DFT (PBEsol) gives In3Al2P3As2 (space group Imm2) (+2% biaxial strain in the (001) plane, other dimensions held) (remark: without LO-TO splitting) a top zone-centre optical mode of 388 cm^-1. DFT (r2SCAN) predicts that Ge4 S2 Se1 Te1 (space group Cm, no. 8) (remark: doubtful: it relaxed to a cell whose proportions differ from the given one's by over 8%) has a Debye characteristic temperature from elastic data of 226.1 K. hybrid DFT (HSE06) predicts that In1 O1 Sc1 Y2 (space group P4/mmm, no. 123) has a near-Fermi-level density of states (DOS, window half-width ≈ 0.2 eV) of 0.603 states/eV per atom. DFT (r2SCAN) gives Fe5 Ga1 (space group C2/m, no. 12) an atomic volume of 12.0 A^3/atom. hybrid DFT (HSE06) gives Cu1 Ir2 W1 (space group I4/mmm, no. 139) an atomic volume of 13.9 A^3/atom. r²SCANh gives K1 Nb3 O9 Rb2 (space group P3m1, no. 156) a computed E_g of 3.70 eV. DFT (r2SCAN) gives N1 V1 W1 (space group C2/m, no. 12) an atomic volume of 11.3 A^3/atom. DFT (r2SCAN) gives Co1 Ir1 Si2 (space group Pmn21, no. 31) (with the lattice vectors of IrPdSi2) an average nearest-neighbour interatomic distance of 2.386 Å and an average of the 10 shortest interatomic distances from the Co site of 2.653 Å. HSEsol predicts that Ag4 Br1 Cl3 (space group Amm2, no. 38) has a computed E_g of 2.39 eV. DFT (r2SCAN) predicts that Ag8 Au2 In1 Sn1 (space group Cm, no. 8) has a compression modulus of 98 GPa. DFT (PBEsol) predicts that Cd1 Hg2 Te3 (space group Cmc21, no. 36) has an atomic volume of 34.4 A^3/atom. As measured, RbCaH3 (Pm-3m) has a = 4.547 Å (cubic perovskite, 298 K, XRD). hybrid DFT (HSE06) gives perovskite rubidium calcium hydride a unit-cell edge length a of 4.527 Å, a ρ of 2.301 g cm⁻³ and an average nearest-neighbour interatomic distance of 2.451 Å. MACE-MPA-0+D3(BJ) (machine-learned potential) gives Ga2 In1 Se2 Te1 (space group P3m1, no. 156) (ε_biax = +3.6% in the (0001) plane) a frequency of the lowest Γ-point optical mode (negative values denote imaginary frequencies) of 16.81 cm^-1. DFT (PBEsol) gives Mo1 N1 W1 (space group P2/m, no. 10) an atomic volume of 11.8 A^3/atom. In experiments on unstrained ZnAl2Se4 (I-4), the band gap is 3.52 eV (13 K, optical energy gap). hybrid DFT (HSE06) predicts that ZnAl2Se4 (zinc aluminum selenide) (space group I-42m, no. 121) (ε_biax = +2% in the (110) plane) has a computed E_g of 2.79 eV. DFT (r2SCAN) predicts that Ag1 Al2 Cu1 Se4 (space group I-4, no. 82) has a harmonic average of the effective mass of holes over crystal directions of 0.571 m_e, a polycrystalline shear modulus in the Voigt-Reuss-Hill approximation of 24.01 GPa, a Young's modulus (Voigt–Reuss–Hill average) of 64.25 GPa, a maximum zone-centre vibrational frequency of the computational cell of 368.6 cm^-1, an E_mix (ref. AgAlSe2 and CuAlSe2, both I-42d) of 11.15 meV per atom and a ν_H of 0.338. DFT (PBEsol) predicts that Ge2 In1 O7 Y1 (space group C2, no. 5) (ε_biax = -1% in the (001) plane) (remark: without LO-TO splitting) has a top zone-centre optical mode of 893 cm^-1. hybrid DFT (HSE06) predicts that Bi2SiO5 (space group Cmc21) has a computed E_g of 4.03 eV. Measurements on unstrained CdSe (α, P63mc) find a band gap of 1.74 eV (298 K). PBEsol+D3 gives wurtzite cadmium selenide (space group P63mc, no. 186) (-1.5% axial strain in the [11-20] direction) a computed E_g of 0.43 eV. HISS predicts that Hf1 Ir1 Mg1 Rh1 (space group F-43m, no. 216) has a frequency of the lowest Γ-point optical mode (negative values denote imaginary frequencies) of 168.1 cm^-1. DFT (r2SCAN) predicts that Ca2PtSe (space group P4/mmm) has a frequency of the lowest Γ-point optical mode (negative values denote imaginary frequencies) of 46.15 cm^-1, a direction-averaged lattice contribution to the thermal conductivity at 300 K of 5.075 W/(m K), a lattice contribution to the thermal conductivity normal to the c axis at 300 K of 5.319 W/(m K), a lattice contribution to the c-axis thermal conductivity at 300 K of 4.587 W/(m K) and a mean κ_lat of the monoisotopic crystal at T = 300 K of 5.198 W/(m K). hybrid DFT (HSE06) predicts that Ag3 F1 Po1 (space group Pm-3m, no. 221) has a near-Fermi-level density of states (DOS, window half-width ≈ 0.4 eV) of 0.093 states/eV per atom. LAK gives Al1 Co1 Ni1 Ti1 (space group Pmmm, no. 47) a near-Fermi-level density of states (DOS, window half-width ≈ 0.2 eV) of 0.769 states/eV per atom and a mean Fermi speed of 3.197 10⁵ m/s. MACE-MPA-0 (machine-learned potential) gives In1 Pd1 Sb1 (space group P4/nmm, no. 129) (remark: without LO-TO splitting) a top zone-centre optical mode of 131 cm^-1. hybrid DFT (HSE06) predicts that Ba1 N1 Sn1 (space group P42/mmc, no. 131) (remark: doubtful: it includes the strain energy of another functional's geometry) has a ΔE_f of -0.08 eV atom⁻¹. MS-PBEl predicts that Pb4 S3 Se1 (space group Pmmm, no. 47) has an atomic volume of 27.6 A^3/atom. When ZnIn2Se4 (defect chalcopyrite, I-4) is measured, the density is 5.44 g/cm³. r²SCAN+D3(BJ) predicts that ZnIn2Se4 (space group R3m) has a ρ of 5.557 g cm⁻³, an average nearest-neighbour interatomic distance of 2.557 Å, a unit-cell edge length a of 4.038 Å, a cell length c of 38.79 Å and a first-shell ⟨d⟩ at the Se site of 2.630 Å. N12 predicts that Ga2 Pd1 Pt1 Ti2 (space group P-6m2, no. 187) (under 12 GPa) has a frequency of the lowest Γ-point optical mode (negative values denote imaginary frequencies) of 66.95 cm^-1. DFT (r2SCAN) predicts that Al1 Lu1 (space group Pm-3m, no. 221) (+1.6% axial strain in the [001] direction) has an atomic volume of 21.4 A^3/atom. Experimentally, unstrained CdS (sphalerite, F-43m) has a band gap of 2.42 eV (298 K). HISS predicts that zinc-blende cadmium sulphide (+1% axial strain in the [001] direction) has a computed E_g of 2.55 eV. r²SCAN+D3(BJ) predicts that BaAgGa3 (space group I4mm) (+2.4% biaxial strain in the (001) plane, other dimensions held) has a near-Fermi-level density of states (DOS, window half-width ≈ 0.2 eV) of 0.406 states/eV per atom, an E_strained − E_unstrained of 9.046 meV per atom and a mean in-plane stress (negative in compression) of 2.639 GPa. In experiments on Cd5 Se1 Te4 (alloy, F-43m), the band gap is 1.43 eV (photoluminescence). DFT (PBEsol) predicts that Cd5 Se1 Te4 (space group I-4, no. 82) has a computed E_g of 0.58 eV.